Computed values

[PBEsol] trigonal ordered ZnS0.5Te0.5 (P3m1, #156) (remark: without LO-TO splitting): highest Γ-point phonon frequency = 323 cm^-1
[r2SCAN+SOC] cubic Co3Ni (Pm-3m, #221), at 1.5 GPa: magnetization M = 1.6 μB/atom
[r²SCAN] rhombohedral Na3Ag3Sb2 (R-3m, #166) (remark: without LO-TO splitting): highest Γ-point phonon frequency = 219 cm^-1
[r²SCAN] γ-GaSe (R3m, #160): calculated direct band gap = 1.493 eV [measured: band gap = 2.0 eV]